Simulation summary

Within PET-MAD-S 1.6 (machine-learned potential), Sr₄Zn (I4/m) is found to have a cell volume per atom of 45 Å³ per atom.
Within DFT-PBEsol, sodium carbide (Immm) is found to have a cell volume per atom of 17 Å³ per atom. Experimentally, it has a volume of 18.05 Å³/atom (diffraction).
Within MACE-MPA-0 (machine-learned potential), InGaNSb (Pmn2₁) is found to have a cell volume per atom of 22 Å³ per atom.
Within DFT (r2SCAN), Pt8In (I4/mmm) is found to have a cell volume per atom of 16 Å³ per atom.
BeZn₂Se₂Te (P3m1) was studied in CHGNet 0.3.0 (machine-learned potential), where its cell volume per atom equals 23 Å³ per atom.
Within DFT (r2SCAN), Y₃RuGa₃Ge₂ (P-62m) is found to have a cell volume per atom of 20 Å³ per atom.
SrAu₃Ga (P4/nmm) was studied in MACE-MPA-0 (machine-learned potential), where its cell volume per atom equals 23 Å³ per atom.
Within DFT (r2SCAN), spinel cadmium aluminate is found to have a cell volume per atom of 10 Å³ per atom.